Q: What does DFT-PBE give for TiSiC2 (P6_3mc)?
A: The formation energy is -0.11 eV per atom.

Q: What does PBE+U give for AgNiPO4 (Pnma)?
A: The formation energy is -1.80 eV per atom.

Task: estimate the PBE+U result for Li2GdCu9 (P4/mbm).
Answer: formation energy -0.11 eV per atom

Task: estimate the DFT-PBEsol result for a 2D sheet of tungsten disulfide.
Answer: formation energy -0.71 eV per atom

Task: estimate the DFT-r2SCAN result for wurtzite beryllium sulfide.
Answer: formation energy -1.22 eV per atom
Measurements on BeS (zincblende, F-43m) find a formation enthalpy of -56 kcal/mol (298.15 K, solution calorimetry).

Task: estimate the DFT-PBEsol result for Sr2TiSnO6 (P4/mmm).
Answer: formation energy -2.75 eV per atom

Task: estimate the DFT-PBE result for Cu2ZrPd (P4/mmm) (remark: doubtful: it includes the strain energy of another functional's geometry).
Answer: formation energy -0.11 eV per atom

Q: What does DFT-r2SCAN give for Ba2SnZrO6 (P4/mmm)?
A: The formation energy is -3.04 eV per atom.

Task: estimate the DFT-PBE result for ScLuAl2O6 (I-42m).
Answer: formation energy -3.15 eV per atom

Q: What does MS2 give for W2MoC3 (P-6m2) (remark: doubtful: it includes the strain energy of another functional's geometry)?
A: The formation energy is -0.11 eV per atom.

Task: estimate the DFT-PBEsol result for rhombohedral potassium niobate.
Answer: formation energy -2.65 eV per atom
In the lab, KNbO3 (orthorhombic perovskite, Amm2) shows a formation enthalpy of -1336 kJ/mol (powder, 298 K, oxide melt solution calorimetry with thermochemical cycle).

Task: estimate the rev-vdW-DF2 result for ZrMoS4 (P2/m).
Answer: formation energy -1.15 eV per atom

Q: What does DFT-PBE give for PbTaCSn (P3m1) (remark: doubtful: it includes the strain energy of another functional's geometry)?
A: The formation energy is 0.54 eV per atom.

Q: What does PET-OMat-S (machine-learned potential) give for InGa3Te4 (P3m1) (remark: doubtful: it includes the strain energy of another functional's geometry)?
A: The formation energy is -0.34 eV per atom.

Q: What does MS2 give for LiCuSn (P6_3/mmc) (remark: doubtful: it includes the strain energy of another functional's geometry)?
A: The formation energy is -0.25 eV per atom.

Q: What does PET-OMAD-S (machine-learned potential) give for TaPtSe4 (P2/m) (remark: doubtful: it includes the strain energy of another functional's geometry)?
A: The formation energy is -0.48 eV per atom.

Task: estimate the DFT-r2SCAN result for Ga2NP (P3m1).
Answer: formation energy -0.30 eV per atom

Task: estimate the r²SCAN+D3(BJ) result for InGa5Se6 (Cm).
Answer: formation energy -0.67 eV per atom

Task: estimate the DFT-PBEsol result for LaIn3 (Pm-3m).
Answer: formation energy -0.51 eV per atom
Measurements on it find a formation enthalpy of -49.94 kcal/mol (AuCu3 type, 298 K, DTA).

Task: estimate the DFT-PBE result for TlO4F (F-43m).
Answer: formation energy 1.05 eV per atom

Q: What does PW91 give for ScAlN2 (R-3m)?
A: The formation energy is -1.53 eV per atom.

Task: estimate the r²SCAN+D3(BJ) result for InB5N6 (P-62m).
Answer: formation energy -0.84 eV per atom

Task: estimate the DFT-r2SCAN result for Tl3BiCl6 (Fm-3m).
Answer: formation energy -1.09 eV per atom

Task: estimate the MACE-MPA-0 (machine-learned potential) result for InAgO (P-42m) (remark: doubtful: it relaxed to a cell whose proportions differ from the given one's by over 8%).
Answer: formation energy -0.36 eV per atom

Q: What does MACE-MPA-0 (machine-learned potential) give for RuFeNiSi6 (Imm2)?
A: The formation energy is -0.36 eV per atom.

Task: estimate the vdW-DF-cx result for Mo2S3Se (P3m1).
Answer: formation energy -0.96 eV per atom

Task: estimate the DFT-PBEsol result for GaAlBi2 (P3m1).
Answer: formation energy 0.10 eV per atom

Q: What does DFT-PBE give for Os2Fe3C (P4_12_12)?
A: The formation energy is 0.24 eV per atom.

Q: What does WC give for PtPdNiSi6 (Imm2) (remark: doubtful: it includes the strain energy of another functional's geometry)?
A: The formation energy is -0.39 eV per atom.

Q: What does AM05 give for wurtzite boron phosphide (P6_3mc) (remark: doubtful: it includes the strain energy of another functional's geometry)?
A: The formation energy is -0.42 eV per atom.
When BP (cubic, F-43m) is measured, the formation enthalpy is -27.6 kcal/mol (298 K).

Task: estimate the PET-OMat-S (machine-learned potential) result for Al2SbBi (Pm) (ordered Pm structure with 44% unlike-atom pairs).
Answer: formation energy -0.02 eV per atom

Task: estimate the DFT-r2SCAN result for cubic Laves phase LaAl2 (Fd-3m).
Answer: formation energy -0.55 eV per atom
Experiment gives LaAl2 (Fd-3m) a formation enthalpy of -150.7 kJ/mol.